Calculated properties

DFT (PBEsol) run on TiHfCAs (space group P3m1, No. 156) finished: mean atomic volume = 14.4 Å³ per atom
DFT (PBEsol) run on ordered In₀.₅Ga₀.₅N (space group P4̄m2, No. 115), +2% isotropic strain within the (110) plane finished: Voigt–Reuss–Hill shear modulus = 72.56 GPa, VRH Young's modulus = 187.0 GPa, strain energy Es = 5.842 meV per atom, avg. in-plane stress (+ = tension) = 3.475 GPa, Voigt-Reuss-Hill Poisson ratio ν_VRH = 0.289, longitudinal sound velocity vl (polycrystalline) = 6.118 km s⁻¹
GFN1-xTB (tight binding) run on Pt7Cu (space group Fm-3m) finished: mean atomic volume = 16.8 Å³ per atom; vs lab value: volume 14.77 Å³/atom (diffraction)
DFT (PBEsol) run on ordered Zr₀.₂₅Ti₀.₇₅NiSn (space group P4̄3m, No. 215) finished: bulk modulus K = 136 GPa
WC run on antifluorite Na₂O, at a pressure of 15 GPa (remark: doubtful) finished: directional harmonic mean hole mass ⟨1/mh*⟩⁻¹ = 5.569 m₀
DFT (PBEsol) run on zincblende AlP finished: bulk modulus K = 87 GPa; vs lab value: bulk modulus 95 GPa
r2SCAN meta-GGA run on TlBiSe₂ (space group I4/mcm, No. 140) (remark: without LO-TO splitting) finished: maximum zone-center phonon frequency (no LO-TO splitting) = 161 cm-1
revPBE run on NbW (space group Pm3̄m, No. 221) finished: electronic DOS in a window of about ±0.2 eV centered on the Fermi energy = 0.651 states/eV per atom, mean magnitude of the group velocity on the Fermi surface = 7.480 10⁵ m/s
vdW-DF-cx run on C49 ZrSi₂ finished: electronic DOS in a window of about ±0.2 eV centered on the Fermi energy = 0.236 states/eV per atom
r2SCAN meta-GGA run on GeSi3 (space group P3m1), -1.5% uniaxial strain along [0001] finished: theoretical band gap = 0.52 eV
DFT (PBEsol) run on nickeline (NiAs) (space group P6₃/mmc, No. 194), at a pressure of 5 GPa finished: lattice constant a = 3.563 Å, c = 4.891 Å, density = 8.252 g/cc, mean nearest-neighbour distance = 2.393 Å, minimum first-shell coordination distance d_min of As = 2.393 Å, maximum distance from As to its first-shell neighbors = 2.393 Å; vs lab value: NiAs (NiAs type, P63/mmc) at ambient pressure: a = 3.619, c = 5.034 Å (298 K); NiAs (niccolite, P63/mmc) at ambient pressure: density 7.784 g/cm³ (298 K)
r²SCAN+rVV10 run on Ti₃AlC (space group Pm3̄m, No. 221), -1.5% isotropic strain within the (001) plane finished: electronic DOS in a window of about ±0.2 eV centered on the Fermi energy = 0.555 states/eV per atom, strain energy Es = 8.180 meV per atom, avg. in-plane stress (+ = tension) = -6.225 GPa
DFT (PBEsol) run on SiC (space group P3m1, No. 156), -1% [11̄00] uniaxial strain finished: minimum optical phonon frequency ω_min at the Γ point (imaginary modes negative) = 173.4 cm-1, κl,avg (300 K) = 309.6 W/m-K, basal-plane (⊥ c) lattice thermal conductivity at T = 300 K = 357.1 W/m-K, lattice thermal conductivity κL along c at 300 K = 214.7 W/m-K, isotopically pure lattice thermal conductivity κ_pure at 300 K, averaged over x, y and z = 348.3 W/m-K; vs lab value: SiC (6H, P63mc): thermal conductivity 4.9 W/(cm K), or 490 W/(m K) (293 K, doping 1e17 cm-3); unstrained SiC (4H, P63mc): thermal conductivity 345 W/(m K) (single crystal, along c, 300 K, semi-insulating); unstrained SiC (6H, P63mc): thermal conductivity 4.9 W/(cm K) (in the basal plane, 298 K)
DFT (PBEsol) run on D022 TaAl3 (space group I4/mmm) finished: θD from elastic constants = 521.0 K
DFT (PBEsol) run on matlockite-type BaFCl (space group P4/nmm), at 1.5 GPa finished: mean atomic volume = 22.1 Å³ per atom; vs lab value: BaFCl (P4/nmm) at ambient pressure: volume 23.56 Å³/atom (diffraction)
rSCAN run on Pd, at a pressure of 2 GPa finished: electronic DOS in a window of about ±0.2 eV centered on the Fermi energy = 1.994 states/eV per atom, mean magnitude of the group velocity on the Fermi surface = 3.025 10⁵ m/s
r2SCAN meta-GGA run on Ti₄CN₃ (space group P4/mmm, No. 123) finished: electronic DOS in a window of about ±0.2 eV centered on the Fermi energy = 0.385 states/eV per atom, Voigt–Reuss–Hill shear modulus = 208.3 GPa, VRH Young's modulus = 503.7 GPa, C11 = 555.6 GPa, C12 = 179.8 GPa, C13 = 130.9 GPa
r2SCAN meta-GGA run on B2 RuAl (space group Pm3̄m, No. 221) finished: resistivity ρ at 300 K = 6.9 uOhm cm; vs lab value: resistivity 14.3 μΩ cm (polycrystal, 300 K, van der Pauw)
DFT (PBEsol) run on Ni₃Pb₂O₂ (space group R3̄m, No. 166) finished: ΔEf = -0.44 eV/atom
DFT (PBEsol) run on BeZn2S3 (space group P3m1) finished: C13 = 48.51 GPa, C33 = 167.6 GPa, C44 = 35.77 GPa, Voigt-Reuss-Hill Poisson ratio ν_VRH = 0.293, longitudinal sound velocity vl (polycrystalline) = 6.068 km s⁻¹, transverse elastic wave velocity in the polycrystal = 3.282 km s⁻¹
DFT (PBEsol) run on CsAu (space group Pm3̄m, No. 221), +1.6% isotropic strain within the (110) plane finished: longitudinal sound velocity vl (polycrystalline) = 1.784 km s⁻¹, transverse elastic wave velocity in the polycrystal = 1.019 km s⁻¹, θD from elastic constants = 101.5 K; vs lab value: unstrained CsAu (CsCl type, Pm-3m): Debye temperature 72 K (4.2 K, from recoil-free fraction relative to metallic Au, at 1 bar, 197Au Mössbauer spectroscopy)
DFT (PBEsol) run on Na2HgO2 (space group I4/mmm), at 7.5 GPa finished: mean atomic volume = 13.6 Å³ per atom; vs lab value: Na2HgO2 (I4/mmm) at ambient pressure: volume 15.49 Å³/atom (diffraction)
DFT (PBEsol) run on RuNbN₂ (space group P6̄m2, No. 187) (remark: without LO-TO splitting) finished: maximum zone-center phonon frequency (no LO-TO splitting) = 557 cm-1
DFT-LDA run on HfPtSi (space group F4̄3m, No. 216) finished: total (electronic + ionic) dielectric constant = 19.0
SCAN run on ordered Sn₀.₂₅Si₀.₇₅ (space group R3m, No. 160) finished: mean atomic volume = 23.4 Å³ per atom
PW91 run on Nb₃CN (space group R3m, No. 160) (remark: doubtful: it includes the strain energy of another functional's geometry) finished: ΔEf = -0.84 eV/atom
r²SCAN+D4 run on MgO, at a pressure of 4.5 GPa finished: theoretical minimum direct band gap = 6.063 eV; vs lab value: MgO (Fm-3m) at ambient pressure: band gap 7.77 eV
MS2 run on ordered Na₀.₇₅Li₀.₂₅H (space group Pm3̄m, No. 221) finished: ΔEf = -0.31 eV/atom
AM05 run on tetragonal rutile SnO₂, (001) in-plane biaxial strain of +1.5%, no out-of-plane cell relaxation finished: strain energy Es = 5.790 meV per atom, avg. in-plane stress (+ = tension) = 4.652 GPa
WC run on BeTe (space group F4̄3m, No. 216) finished: conduction-band effective mass = 0.34 m₀
DFT (PBE) run on B2 PdCu (space group Pm3̄m, No. 221), (110) in-plane biaxial strain of +3%, no out-of-plane cell relaxation (remark: doubtful) finished: electronic DOS in a window of about ±0.2 eV centered on the Fermi energy = 0.684 states/eV per atom, avg. in-plane stress (+ = tension) = 8.974 GPa
r2SCAN meta-GGA run on B2 MgY, +1.6% [110] uniaxial strain finished: minimum optical phonon frequency ω_min at the Γ point (imaginary modes negative) = 222.5 cm-1, λ = 0.401, electron MFP at 300 K = 4.035 nm